Computed values

Q: What does PBEsol give for NaO$_{12}$Sr$_{4}$Ta$_{3}$ (Im-3m, No. 229)?
A: The Poisson's ratio (Hill average) is 0.264, the longitudinal speed of sound in a polycrystal is 5.993 km/s, the transverse speed of sound in a polycrystal is 3.394 km/s and the elastic Debye temperature is 474.4 K.

Q: What does r²SCAN give for La3CSb (Pm-3m)?
A: The Poisson's ratio (Hill average) is 0.247, the longitudinal speed of sound in a polycrystal is 4.318 km/s, the transverse speed of sound in a polycrystal is 2.504 km/s and the elastic Debye temperature is 272.6 K.

Task: estimate the PET-OMat-S (machine-learned potential) result for Cu$_{5}$NiSe$_{8}$ (F-43m, No. 216).
Answer: Poisson's ratio (Hill average) 0.414, longitudinal speed of sound in a polycrystal 4.065 km/s, transverse speed of sound in a polycrystal 1.556 km/s and elastic Debye temperature 196.1 K

Task: estimate the PBEsol result for AsPdRu (F-43m, No. 216).
Answer: Poisson's ratio (Hill average) 0.337, longitudinal speed of sound in a polycrystal 5.456 km/s, transverse speed of sound in a polycrystal 2.706 km/s and elastic Debye temperature 362.2 K

Q: What does r²SCAN give for FePd$_{3}$Pt (Cm, No. 8)?
A: The Poisson's ratio (Hill average) is 0.361, the longitudinal speed of sound in a polycrystal is 4.640 km/s, the transverse speed of sound in a polycrystal is 2.166 km/s and the elastic Debye temperature is 297.1 K.

Q: What does PBEsol give for HfTaCrN3 (C2/m)?
A: The Poisson's ratio (Hill average) is 0.286, the longitudinal speed of sound in a polycrystal is 6.201 km/s, the transverse speed of sound in a polycrystal is 3.393 km/s and the elastic Debye temperature is 518.8 K.

Q: What does r²SCAN give for Ta2RuCo3Ni2 (Cmmm)?
A: The Poisson's ratio (Hill average) is 0.276, the longitudinal speed of sound in a polycrystal is 5.643 km/s, the transverse speed of sound in a polycrystal is 3.141 km/s and the elastic Debye temperature is 449.2 K.

Task: estimate the PBEsol result for Fr2RbLuF6 (Fm-3m).
Answer: Poisson's ratio (Hill average) 0.324, longitudinal speed of sound in a polycrystal 2.804 km/s, transverse speed of sound in a polycrystal 1.432 km/s and elastic Debye temperature 170.4 K

Q: What does r²SCAN give for O$_{4}$SrY$_{2}$ (Fd-3m, No. 227)?
A: The Poisson's ratio (Hill average) is 0.343, the longitudinal speed of sound in a polycrystal is 6.067 km/s, the transverse speed of sound in a polycrystal is 2.963 km/s and the elastic Debye temperature is 387.4 K.
Experimentally, O4SrY2 (Pnma) has a longitudinal speed of sound of 6.175 km/s (polycrystal, 99% dense, ultrasonic pulse-echo), a transverse speed of sound of 3.479 km/s (polycrystal, 99% dense, ultrasonic pulse-echo) and a Debye temperature of 471 K (ceramic, from elastic constants, 98.8% dense, sound velocity).

Task: estimate the PBEsol result for NNi$_{6}$Pd$_{2}$ (Fm-3m, No. 225).
Answer: Poisson's ratio (Hill average) 0.367, longitudinal speed of sound in a polycrystal 5.624 km/s, transverse speed of sound in a polycrystal 2.576 km/s and elastic Debye temperature 390.5 K

Task: estimate the r²SCAN result for Al$_{2}$NSc$_{6}$ (Fm-3m, No. 225).
Answer: Poisson's ratio (Hill average) 0.224, longitudinal speed of sound in a polycrystal 7.001 km/s, transverse speed of sound in a polycrystal 4.177 km/s and elastic Debye temperature 512.6 K

Q: What does PET-MAD-S 1.6 (machine-learned potential) give for AcCl$_{4}$Cs (Fd-3m, No. 227)?
A: The Poisson's ratio (Hill average) is 0.373, the longitudinal speed of sound in a polycrystal is 2.988 km/s, the transverse speed of sound in a polycrystal is 1.345 km/s and the elastic Debye temperature is 138.8 K.

Task: estimate the MACE-MPA-0+D3(BJ) (machine-learned potential) result for Bi$_{3}$LiO$_{12}$Sr$_{4}$ (Im-3m, No. 229).
Answer: Poisson's ratio (Hill average) 0.266, longitudinal speed of sound in a polycrystal 4.961 km/s, transverse speed of sound in a polycrystal 2.802 km/s and elastic Debye temperature 378.9 K

Q: What does PBEsol give for CaAsP (Pm)?
A: The Poisson's ratio (Hill average) is 0.283, the longitudinal speed of sound in a polycrystal is 4.725 km/s, the transverse speed of sound in a polycrystal is 2.599 km/s and the elastic Debye temperature is 313.9 K.

Task: estimate the r²SCAN result for Co3IrAl2Ga2 (Pmmm).
Answer: Poisson's ratio (Hill average) 0.340, longitudinal speed of sound in a polycrystal 5.430 km/s, transverse speed of sound in a polycrystal 2.671 km/s and elastic Debye temperature 388.8 K

Q: What does PBEsol give for TiVCoAl (F-43m)?
A: The Poisson's ratio (Hill average) is 0.258, the longitudinal speed of sound in a polycrystal is 7.101 km/s, the transverse speed of sound in a polycrystal is 4.054 km/s and the elastic Debye temperature is 566.7 K.

Task: estimate the r²SCAN result for CoIr$_{2}$Zr (C2/m, No. 12).
Answer: Poisson's ratio (Hill average) 0.270, longitudinal speed of sound in a polycrystal 5.425 km/s, transverse speed of sound in a polycrystal 3.047 km/s and elastic Debye temperature 413.0 K

Task: estimate the PBEsol result for antifluorite K$_{2}$Po.
Answer: Poisson's ratio (Hill average) 0.294, longitudinal speed of sound in a polycrystal 2.473 km/s, transverse speed of sound in a polycrystal 1.337 km/s and elastic Debye temperature 122.8 K

Q: What does PBEsol give for B$_{2}$FeMn (Amm2, No. 38)?
A: The Poisson's ratio (Hill average) is 0.242, the longitudinal speed of sound in a polycrystal is 8.778 km/s, the transverse speed of sound in a polycrystal is 5.120 km/s and the elastic Debye temperature is 848.3 K.

Task: estimate the N12 result for CPbY$_{3}$ (Pm-3m, No. 221).
Answer: Poisson's ratio (Hill average) 0.190, longitudinal speed of sound in a polycrystal 4.877 km/s, transverse speed of sound in a polycrystal 3.018 km/s and elastic Debye temperature 349.1 K

Q: What does MACE-MPA-0 (machine-learned potential) give for Sr3Au2Sn3Pb (Cm)?
A: The Poisson's ratio (Hill average) is 0.326, the longitudinal speed of sound in a polycrystal is 2.680 km/s, the transverse speed of sound in a polycrystal is 1.361 km/s and the elastic Debye temperature is 145.6 K.

Task: estimate the PBEsol result for VAl12 (Im-3).
Answer: Poisson's ratio (Hill average) 0.321, longitudinal speed of sound in a polycrystal 6.830 km/s, transverse speed of sound in a polycrystal 3.505 km/s and elastic Debye temperature 460.6 K

Q: What does PBEsol give for Yb6O6Se2S (P-31m)?
A: The Poisson's ratio (Hill average) is 0.265, the longitudinal speed of sound in a polycrystal is 4.987 km/s, the transverse speed of sound in a polycrystal is 2.822 km/s and the elastic Debye temperature is 374.0 K.

Q: What does PBEsol give for NiPd5Fe2 (I4/mmm)?
A: The Poisson's ratio (Hill average) is 0.314, the longitudinal speed of sound in a polycrystal is 5.421 km/s, the transverse speed of sound in a polycrystal is 2.823 km/s and the elastic Debye temperature is 394.8 K.